formula & symmetry & system & theory & net magnetic moment μ [μ_B/atom] & observed \\
\hline
Heusler Ni2MnSb & Fm-3m & - & DFT-PBE & 1.01 & saturation moment per atom = 0.88 μB (L2_1) \\
Mn & Im-3m & - & rSCAN & 1.23 & - \\
Fe3Co5 & Amm2 & (001)-plane biaxial strain: -1.2% & DFT-PBEsol & 1.86 & - \\
CoCl2 & - & atomically thin sheet, +1% in-plane uniaxial strain perpendicular to the shortest lattice vector & HSEsol & 1.00 & - \\
V2O2Se & I4/mmm & - & DFT-r2SCAN & 0.80 & - \\
LaCeO3 & P3m1 & (0001)-plane biaxial strain: +2.4% & PBE0 & 0.20 & - \\
CaTiAsBr & Pmm2 & - & DFT-r2SCAN & 0.50 & - \\
Li4Fe4As3Bi & P4mm & -2.4% uniaxial strain along [001] & DFT-PBEsol & 0.10 & - \\
Mn3SSe2 & C2/m & (010)-plane biaxial strain: +3% & DFT-PBEsol & 0.00 & - \\
CoAl & Pm-3m & constrained to the IrAl lattice & DFT-PBEsol & 0.00 & - \\
CsKCrF6 & F-43m & - & DFT (LDA) & 0.22 & - \\
calcite-type CoCO3 & - & - & LAK & 0.00 & - \\
B20-type MnGe & - & (001)-plane biaxial strain: -1.5% & DFT-PBEsol & 0.88 & unstrained MnGe (cubic B20 (FeSi type), P213): saturation moment per atom = 1 μB (ceramic, high-field magnetisation) \\
Rb3Co2NiF9 & R-3m & - & DFT-r2SCAN & 0.53 & - \\
Co3Ni4Cu & P3m1 & - & DFT-PBEsol & 0.94 & - \\
tetrataenite (NiFe) & - & (001)-plane biaxial strain: -0.5% & DFT-r2SCAN & 1.75 & unstrained Fe0.5Ni0.5 (alloy, Fm-3m): saturation moment per atom = 1.69 μB (experimental value quoted from Swartzendruber et al.) \\